[r²SCAN+D4] Cs2Rb3LiF6 (C2): computed lowest direct band-gap energy E_dir = 5.582 eV
[M05-2X] RbAlPH (P63mc): computed lowest direct band-gap energy E_dir = 5.433 eV
[HSE06] orthorhombic ZnGeN2 (Pna21): computed lowest direct band-gap energy E_dir = 3.287 eV; vs observed: band gap 3.42 eV (powder)
[HSE06] Hg2Zn2Se3Te (Cm), +2.4% equibiaxial strain in (001), other strain components zero: computed lowest direct band-gap energy E_dir = 0.598 eV
[DD-RSH-CAM] zinc-blende MgTe, +2.4% equibiaxial strain in (001), other strain components zero: computed lowest direct band-gap energy E_dir = 3.337 eV; vs observed: unstrained MgTe (F-43m): band gap 3.67 eV (2 K)
[LDA] Ca2CdWO6 (I4/m), under an applied pressure of 6 GPa: computed lowest direct band-gap energy E_dir = 2.530 eV
[RS-DDH] LaAlCO (R-3m): computed lowest direct band-gap energy E_dir = 0.898 eV
[r²SCAN+rVV10] InSbSSe2 (P3m1): computed lowest direct band-gap energy E_dir = 0.668 eV
[N12] ScGa2AlN4 (Pmm2): computed lowest direct band-gap energy E_dir = 2.965 eV
[r²SCAN+rVV10+SOC] LaAg5F8 (I-4m2): computed lowest direct band-gap energy E_dir = 1.426 eV
[QSGW] GaTaO4 (Cmmm), under uniaxial strain of +2% in the [100] direction: computed lowest direct band-gap energy E_dir = 4.604 eV
[HSE06] MgZn5CdS7 (Cm): computed lowest direct band-gap energy E_dir = 3.135 eV